According to HSE06, a tantalum-for-gadolinium substitution (site 1 of 3) in monoclinic gadolinium sesquioxide (sublattice concentration 1/12) (remark: doubtful) has a calculated largest spacing between adjacent energy levels near the Fermi level of 3.977 eV, a calculated highest occupied to lowest unoccupied eigenvalue gap of 0.492 eV, a net spin magnetisation per cell of 75 Bohr magnetons and a maximum site-projected spin moment of 6.837 Bohr magnetons. In the lab, Gd2O3 (C2/m) shows an optical gap of 5.1 eV (roughly, at an unstated temperature, by electron energy-loss spectroscopy, on a thinned polycrystal).